With LDA, we obtain for Zn3SeTe2 (P3m1) a single-crystal elastic constant C33 of 101.5 GPa, a single-crystal elastic constant C44 of 20.71 GPa, a VRH Poisson's ratio of 0.323, a polycrystalline longitudinal elastic wave velocity v_l of 3.990 km/s, a speed of sound (shear waves, polycrystal) of 2.040 km/s and a Debye temperature Θ_D from the average sound velocity of 229.9 K.

Calculations on InScN2 (R3m) with PBEsol yield a single-crystal elastic constant C33 of 228.1 GPa, a single-crystal elastic constant C44 of 35.13 GPa, a VRH Poisson's ratio of 0.354, a polycrystalline longitudinal elastic wave velocity v_l of 6.211 km/s, a speed of sound (shear waves, polycrystal) of 2.955 km/s and a Debye temperature Θ_D from the average sound velocity of 402.7 K.

Calculations on Al4P2AsSb (P-42m) with PBEsol yield a single-crystal elastic constant C33 of 107.6 GPa, a single-crystal elastic constant C44 of 49.32 GPa, a VRH Poisson's ratio of 0.275, a Vickers hardness predicted by an empirical model of 5.825 GPa, a polycrystalline longitudinal elastic wave velocity v_l of 6.138 km/s and a speed of sound (shear waves, polycrystal) of 3.422 km/s.

Calculations on TiMoN2 (P63/mmc) with r²SCAN yield a single-crystal elastic constant C33 of 788.9 GPa and a single-crystal elastic constant C44 of 224.8 GPa.

With PBEsol, we obtain for chalcopyrite AgGaSe2 a single-crystal elastic constant C33 of 71.31 GPa, a single-crystal elastic constant C44 of 23.55 GPa, a VRH Poisson's ratio of 0.361, a polycrystalline longitudinal elastic wave velocity v_l of 3.864 km/s, a speed of sound (shear waves, polycrystal) of 1.804 km/s and a Debye temperature Θ_D from the average sound velocity of 208.8 K. Experimentally, it has a C33 of 70.7 GPa (inelastic neutron scattering), a C44 of 21.2 GPa (inelastic neutron scattering) and a Debye temperature of 156 K (chalcopyrite).

Calculations on CsLuCl4 (R-3m) with PBEsol yield a single-crystal elastic constant C33 of 39.36 GPa and a single-crystal elastic constant C44 of 17.47 GPa.

With PBEsol, we obtain for Ag2AlGaTe4 (I-4) a single-crystal elastic constant C33 of 60.89 GPa and a single-crystal elastic constant C44 of 20.97 GPa.

Calculations on K4HI3 (P4/mmm) (on the lattice of K4HBr3) with PBEsol yield a single-crystal elastic constant C33 of 66.19 GPa and a single-crystal elastic constant C44 of 2.41 GPa.

With PBE, we obtain for KSrCl3 (P4/mbm) a single-crystal elastic constant C33 of 58.58 GPa, a single-crystal elastic constant C44 of 7.58 GPa and a VRH Poisson's ratio of 0.313.

With optB88-vdW, we obtain for Mg3SSe2 (I-4m2) a single-crystal elastic constant C33 of 62.92 GPa, a single-crystal elastic constant C44 of 25.98 GPa, a VRH Poisson's ratio of 0.341, a polycrystalline longitudinal elastic wave velocity v_l of 5.123 km/s, a speed of sound (shear waves, polycrystal) of 2.519 km/s and a Debye temperature Θ_D from the average sound velocity of 285.0 K.

Calculations on NaSnP (P63mc) with PBE yield a single-crystal elastic constant C33 of 40.90 GPa, a single-crystal elastic constant C44 of 10.63 GPa, a VRH Poisson's ratio of 0.251, a polycrystalline longitudinal elastic wave velocity v_l of 3.849 km/s, a speed of sound (shear waves, polycrystal) of 2.218 km/s and a Debye temperature Θ_D from the average sound velocity of 247.2 K.

With PBEsol, we obtain for Cs2NaLaCl6 (P4/mmm) a single-crystal elastic constant C33 of 55.35 GPa, a single-crystal elastic constant C44 of 6.59 GPa, a VRH Poisson's ratio of 0.287, a polycrystalline longitudinal elastic wave velocity v_l of 3.167 km/s, a speed of sound (shear waves, polycrystal) of 1.731 km/s and a Debye temperature Θ_D from the average sound velocity of 179.6 K.

Calculations on CuAu-ordered InGaP2 with PBE yield a single-crystal elastic constant C33 of 104.6 GPa, a single-crystal elastic constant C44 of 50.15 GPa, a VRH Poisson's ratio of 0.255, a Vickers hardness predicted by an empirical model of 5.912 GPa, a polycrystalline longitudinal elastic wave velocity v_l of 5.232 km/s and a speed of sound (shear waves, polycrystal) of 3.001 km/s.

Calculations on Cu2ClI (R-3m) with GFN1-xTB (tight binding) yield a single-crystal elastic constant C33 of 97.59 GPa, a single-crystal elastic constant C44 of 25.04 GPa, a VRH Poisson's ratio of 0.350, a polycrystalline longitudinal elastic wave velocity v_l of 4.265 km/s, a speed of sound (shear waves, polycrystal) of 2.050 km/s and a Debye temperature Θ_D from the average sound velocity of 250.7 K.

Calculations on MgZr2N3Br (P4/mmm) (on the lattice of MgZr2N3I) with r²SCAN yield a single-crystal elastic constant C33 of 57.97 GPa, a single-crystal elastic constant C44 of 25.14 GPa, a VRH Poisson's ratio of 0.219, a polycrystalline longitudinal elastic wave velocity v_l of 5.416 km/s, a speed of sound (shear waves, polycrystal) of 3.250 km/s and a Debye temperature Θ_D from the average sound velocity of 429.2 K.

With LDA, we obtain for LaYP2 (P4/mmm) a single-crystal elastic constant C33 of 212.9 GPa, a single-crystal elastic constant C44 of 40.92 GPa, a VRH Poisson's ratio of 0.237, a polycrystalline longitudinal elastic wave velocity v_l of 5.706 km/s, a speed of sound (shear waves, polycrystal) of 3.349 km/s and a Debye temperature Θ_D from the average sound velocity of 383.4 K.